Simulation summary

Task: estimate the r²SCAN result for the (10-16) surface plane of GdPt<sub>2</sub>Sn intermetallic (P6<sub>3</sub>/mmc).
Answer: WF 3.51 eV

Task: estimate the r²SCAN result for the (131) surface plane of strontium copper oxide (Sr<sub>2</sub>Cu<sub>3</sub>O<sub>5</sub>) (Cmmm) (remark: may be polar).
Answer: surface formation energy 1.06 J/m2

Task: estimate the r²SCAN+U result for the (10-12) surface plane of LaFeTeO<sub>6</sub> (P-31c) (remark: with the H2O split).
Answer: adsorption energy E<sub>ads</sub> of H<sub>2</sub>O on a surface metal or metalloid cation -1.35 eV and cation-site adsorption energy of H<sub>2</sub>O relative to that of NH<sub>3</sub> -0.12 eV

As measured, SrCeO3 (Pnma) has a formation enthalpy of -3.497 eV/atom (298.15 K, solution calorimetry in HCl + KI).
Q: What does r²SCAN give for perovskite SrCeO<sub>3</sub>?
A: The enthalpy of formation is -3.43 eV atom⁻¹.

Q: What does the study of doping limits (r²SCAN, against HSE06's band edges) give for BaCu<sub>2</sub>GeS<sub>4</sub> (P3<sub>1</sub>21)?
A: The n-type doping limit (E<sub>CBM</sub> − E<sub>F</sub>) is 1.04 eV, the p-type Fermi-level pinning energy above the valence-band maximum is 0.16 eV and the minimum of the electron and hole doping limits is 0.16 eV.

Q: What does r²SCAN+rVV10 give for silver gallium oxide (AgGa<sub>5</sub>O<sub>8</sub>) (F-43m)?
A: The modulus of rigidity (G) is 41 GPa and the Young modulus is 115 GPa.

Q: What does r²SCAN give for Sc<sub>2</sub>Ni intermetallic (Fd-3m)?
A: The K<sub>0</sub> is 91 GPa.

Q: What does HSE give for yttrium indium sulfide (YInS<sub>3</sub>) (Pnma)?
A: The calculated direct band gap is 2.60 eV and the calculated band gap including spin-orbit coupling is 2.59 eV.